DFT results

At the HSE06 level, B23C18N23 (Cm) shows a calculated least direct gap of 1.41 eV. At the r2SCAN level, Be2GaPN4 (P2) (no spin) shows a calculated least direct gap of 3.01 eV. According to r²SCAN+U, CrNbO4 (Cmmm) has a calculated least direct gap of 0.98 eV. Measurements on CrNbO4 (alloy, P42/mnm) find a band gap of 2.39 eV (UV-vis diffuse reflectance). At the HSE06 level, InMoO4 (P-3m1) shows a calculated least direct gap of 4.20 eV and a calculated band gap with spin-orbit coupling of 4.10 eV. According to r²SCAN+U, HgMnTeO6 (P321) has a calculated least direct gap of 0.92 eV. According to r²SCAN0, cubic Y2O3 (Ia-3) has a calculated least direct gap of 6.76 eV, a calculated band gap with spin-orbit coupling of 6.72 eV and a density of 5.08 g/cm³. Experimentally, it has a band gap of 5.6 eV (approximate value), a band gap of 5.6 eV (cubic) and a density of 5.01 g/cm³ (cubic, Mn2O3 type, X-ray cell dimensions). At the HSE06 level, (NH4)3KSn4F12 (P1) shows a calculated least direct gap of 4.85 eV and a calculated band gap with spin-orbit coupling of 4.76 eV. At the HSE06 level, Ag2CuPSe4 (I-4) shows a calculated least direct gap of 1.29 eV and a calculated band gap with spin-orbit coupling of 1.22 eV. According to HSE06, Ba3Ca2As3 (P63/mcm) has a calculated least direct gap of 0.55 eV. At the HSE06 level, MgAl2Se4 (I-4) shows a calculated least direct gap of 3.78 eV and a calculated band gap with spin-orbit coupling of 3.65 eV. According to HSE06+D3, AsPS3 (P21/c) has a calculated least direct gap of 2.90 eV, a calculated band gap with spin-orbit coupling of 2.82 eV, a density of 3.13 g/cm³ and an energy above competing phases of 35 meV/atom. According to HSE06, Al2SbAs (Pmn21) has a calculated least direct gap of 1.35 eV and a calculated band gap with spin-orbit coupling of 1.27 eV. According to HSE06, SiC (Cmc21) has a calculated least direct gap of 3.79 eV. Measurements on SiC (cubic, F-43m) find a smallest direct gap of 6.0 eV (300 K). At the HSE06+D3 level, SnP2S7 (C2) shows a calculated least direct gap of 2.51 eV, a calculated band gap with spin-orbit coupling of 2.52 eV, a density of 2.66 g/cm³ and an energy above competing phases of 45 meV/atom. At the HSE06 level, LuIn3O6 (P1) shows a calculated least direct gap of 3.23 eV and a calculated band gap with spin-orbit coupling of 3.16 eV. At the HSE06 level, Gd12Ga6Al10Hf3O48 (R-3) shows a calculated least direct gap of 5.15 eV. At the HSE06 level, Sr2MgHfO5 (Ima2) shows a calculated least direct gap of 5.36 eV. At the HSE06 level, Ti12O23(O2) (Cm) shows a calculated least direct gap of 3.90 eV, a density of 3.80 g/cm³ and an energy above competing phases of 46 meV/atom. At the HSE06+D3 level, Ba2GaAs2F (Ibam) shows a calculated least direct gap of 1.28 eV, a calculated band gap with spin-orbit coupling of 1.28 eV, a density of 5.37 g/cm³ and an energy above competing phases of 54 meV/atom. According to HSE06, GaCrSiO5 (Pnnm) has a calculated least direct gap of 4.98 eV. At the HSE06 level, pyrochlore Lu2V2O7 (Fd-3m) shows a calculated least direct gap of 2.47 eV. According to HSE06, α-As2Se3 has a calculated least direct gap of 2.26 eV and a calculated band gap with spin-orbit coupling of 1.97 eV. In experiments on it, the optical gap is 2.0 eV (monoclinic, single crystal, 10 K, direct-transition fit to absorption edge). In experiments on As2Se3 (phase not stated), the smallest direct gap is 2.2 eV (single crystal, optical absorption and photoconduction). At the HSE06 level, Na8CaZnW2N8 (C2) shows a calculated least direct gap of 2.82 eV, a calculated band gap with spin-orbit coupling of 2.78 eV, a density of 4.27 g/cm³ and an energy above competing phases of 27 meV/atom. According to HSE06, LiSiSe2 (P-1) has a calculated least direct gap of 2.61 eV and a calculated band gap with spin-orbit coupling of 2.55 eV. According to HSE06, La3Sc2Si3O9N3 (R-3c) has a calculated least direct gap of 2.65 eV and a density of 5.14 g/cm³. According to HSE06, SiTe2 (Fdd2) has a calculated least direct gap of 1.89 eV. At the HSE06 level, TiSn3O8 (Cmmm) shows a calculated least direct gap of 3.91 eV and a calculated band gap with spin-orbit coupling of 3.71 eV. According to HSE06, NaIn5Se8 (F-43m) has a calculated least direct gap of 0.49 eV and a calculated band gap with spin-orbit coupling of 0.39 eV. According to HSE06, CuIn2Al2F15 (P21/c) has a calculated least direct gap of 3.69 eV and a calculated band gap with spin-orbit coupling of 3.66 eV. At the HSE06 level, Cu2ZnSnSe3S (P1) shows a calculated least direct gap of 0.91 eV and a calculated band gap with spin-orbit coupling of 0.86 eV. Experimentally, Cu2ZnSn(S0.25Se0.75)4 (alloy, kesterite, I-4) has an optical gap of 1.1 eV (film, solar cell absorber, S/(S+Se) ratio by EDS, external quantum efficiency). According to HSE06, Mg3Sc2N4 (P-3m1) has a calculated least direct gap of 2.49 eV. At the HSE06 level, LiBeSb (P4/nmm) shows a calculated least direct gap of 1.24 eV and a calculated band gap with spin-orbit coupling of 0.87 eV.